Calculated properties

## CdP2 (space group R3m)
r2SCAN+rVV10 results
volume: 21.6 Å³/atom
observed: CdP2 (Pna21): volume = 23.07 Å³/atom (diffraction)

## perovskite YRuO3
TM results
volume: 11.5 Å³/atom

## CaCd3Se2Te2 (space group P3m1)
PET-MAD-S 1.6+D3(BJ) (machine-learned potential) results
volume: 33.2 Å³/atom

## MgAg2Mn2O6 (space group R-3)
PET-OMat-S (machine-learned potential) results
volume: 12.0 Å³/atom